DFT results

Within r2SCAN meta-GGA, the cesium palladium telluride Cs2PdTe2 (#55) is found to have a formation energy of -0.99 eV atom⁻¹.
Sn4S5 (I4/m) was studied in MACE-MPA-0 (machine-learned potential), where its average volume per atom equals 24.8 Å³/atom.
the zirconium molybdenum oxide ZrMo2O8 (#15) was studied in MACE-MPA-0 (machine-learned potential), where its average volume per atom equals 13.9 Å³/atom. Measurements on it find a volume of 13.00 Å³/atom (diffraction).
P substituting for S (site 1 of 2) in SnPt3S4Se4 (#164) (1 in 16) was studied in SCAN+rVV10 (remark: doubtful: it includes the strain energy of another functional's geometry), where its energy of substitution equals 0.51 eV.
Within r2SCAN+SOC, neutral C at an interstitial site in Ir-Zn compound Ir7Zn (#225) (32-atom cell, Ir-rich) (remark: doubtful) is found to have a defect formation enthalpy ΔHf of 1.64 eV.
Within DFT (PBEsol), Sn substituting for In in InAsO4 (#63) (1 in 8) is found to have a calculated largest energy gap near the Fermi level of 1.298 eV and a calculated occupied-unoccupied gap of 0.000 eV.
Within PBEsol+SOC, Rh substituting for Sr in strontium tin oxide Sr2SnO4 (#138) (1 in 8) is found to have a net spin magnetisation per cell of 1.007 Bohr magnetons, a largest atomic spin magnetic moment of 0.695 Bohr magnetons and a highest atom-resolved orbital moment mL in absolute value of 0.117 Bohr magnetons.
Within MN15, Be substituting for Mg in magnesium cadmium zinc telluride MgCd2ZnTe4 (#25) (1 in 4) is found to have a calculated largest energy gap near the Fermi level of 2.853 eV and a calculated occupied-unoccupied gap of 2.853 eV.
Within r2SCAN meta-GGA, the hafnium nickel phosphide Hf4Ni3P8 (#115) is found to have a lattice parameter along the a axis of 3.572 Å and a c-axis lattice parameter of 17.37 Å.
The (11-20) surface plane of rubidium lithium bismuth chloride RbLi2BiCl6 (#148) (6.6 Å film) was studied in DFT (PBEsol) (remark: doubtful: the cells may differ in a second way, such as a distortion that only some of them made, so their differences needn't come from the stated change), where its electron affinity χ equals 3.46 eV.
Within DFT (PBEsol), a neutral B vacancy in a sheet of B2S2O9 (52-atom cell) (remark: doubtful) is found to have an ionization potential of 9.05 eV.
the Pd-Ni compound Pd5Ni7 (#65) was studied in r2SCAN meta-GGA, where its calculated E_gap equals 0.00 eV.
A neutral As vacancy (site 2 of 6) in GaAlAs2 (P3m1) (36-atom cell) was studied in DFT-LDA (remark: doubtful), where its calculated largest energy gap near the Fermi level equals 0.275 eV.
Within r2SCAN+D3(BJ), the (11-20) surface of MgZnGa (P-6m2) (13.0 Å film) is found to have a surface energy of 1.11 J/m^2.
K substituting for Ti in C54 TiSi2 (Fddd) (25% K) was studied in DFT (PBEsol), where its average DOS within approximately ±0.4 eV of the Fermi level equals 0.486 states/eV per atom.
Within r2SCAN meta-GGA, Ca2Au3InAl2Ga2 (#24) is found to have a density of 7.839 g cm⁻³, a nearest-neighbor distance averaged over all atoms of 2.700 Å, a lattice parameter along the a axis of 6.110 Å, a unit-cell edge length b of 6.112 Å, a c-axis lattice parameter of 22.22 Å and an average distance between Ga and its 4 nearest neighbours of 2.632 Å.
The neutral Cu vacancy (site 4 of 4) in Pt-Ni-Cu compound Pt2NiCu5 (#47) (32-atom cell, from the pure elements) was studied in MACE-MPA-0 (machine-learned potential), where its defect formation enthalpy ΔHf equals 1.26 eV.
Fe substituting for Mn in Sr2MnS2F2 (#115) (1 in 4) was studied in r2SCANh, where its calculated occupied-unoccupied gap equals 2.039 eV, its net spin magnetisation per cell equals 1 Bohr magnetons and its largest atomic spin magnetic moment equals 4.340 Bohr magnetons.
Ga substituting for Pb in potassium lead oxide K2Pb2O3 (#199) (1 in 8) was studied in MACE-MPA-0 (machine-learned potential), where its energy of substitution equals -0.87 eV.
Within r2SCAN meta-GGA, the neutral O vacancy (next to 1 Te) in Rb2TeO4 (#139) (35-atom cell) is found to have a mean outward relaxation of the nearest neighbours around the defect of 0.036 Å and a largest host-atom relaxation distance of 0.090 Å.
Neutral Zr on the W site in Zr-V-W compound ZrV4W (#216) (24-atom cell) was studied in DFT (PBEsol), where its average DOS within approximately ±0.4 eV of the Fermi level equals 1.306 states/eV per atom.
Within DFT (PBEsol), a (010)-cut slab of Y-Pt-Ag compound YPtAg (about 14 Å thick (on the ordered crystal's own axes)) is found to have a calculated E_gap of 0.00 eV.
The neutral Sb vacancy in lithium palladium antimonide Li2PdSb (#216) (32-atom cell, from the pure elements) was studied in r2SCAN+SOC, where its defect formation enthalpy ΔHf equals 2.49 eV.
Within DFT (PBEsol), the neutral Si vacancy in yttrium iridium silicide YIrSi (#62) (24-atom cell) is found to have an average DOS within approximately ±0.4 eV of the Fermi level of 0.505 states/eV per atom.
Within LDA+U, the (0001) surface of MgMn2F6 (R-3) (10.1 Å film) is found to have a magnetic moment of 1.11 μB per atom.
Within HISS+SOC, the strontium titanium oxide SrTi4O8 (#166) is found to have an average DOS within approximately ±0.4 eV of the Fermi level of 0.170 states/eV per atom.
YNi3Zn2 (Cmmm) was studied in r2SCAN+SOC, where its average DOS within approximately ±0.4 eV of the Fermi level equals 0.587 states/eV per atom.
Within r2SCAN meta-GGA, the (110) surface of La5As4S (I4/mmm) (12.1 Å film) is found to have a workfunction of 3.04 eV.
Within r2SCAN+rVV10, Fe substituting for Rh in Hf-Ru-Rh compound Hf2RuRh (#225) (1 in 8) is found to have an average DOS within approximately ±0.4 eV of the Fermi level of 0.624 states/eV per atom, a spin polarization near the Fermi level of 6.64 %, a net spin magnetisation per cell of 2.187 Bohr magnetons and a largest atomic spin magnetic moment of 1.855 Bohr magnetons.
Within r2SCAN meta-GGA, the neutral Ni vacancy (site 1 of 5) in Ta-Ni-Ga compound TaNi14Ga (#123) (32-atom cell) is found to have an average DOS within approximately ±0.4 eV of the Fermi level of 0.899 states/eV per atom, a spin polarization near the Fermi level of -64.16 %, a net spin magnetisation per cell of 12.5 Bohr magnetons and a largest atomic spin magnetic moment of 0.987 Bohr magnetons.
Within vdW-DF2, the neutral Ag vacancy (16-fold site) in Ca-Ag compound CaAg5 (#216) (24-atom cell) (remark: doubtful: a label or description may not fit the structure that was computed) is found to have an average DOS within approximately ±0.4 eV of the Fermi level of 0.388 states/eV per atom.
The (110) surface plane of NaBi3O4Br2 (#38) (3.9 Å film) was studied in DFT (PBEsol), where its ionization potential equals 5.62 eV.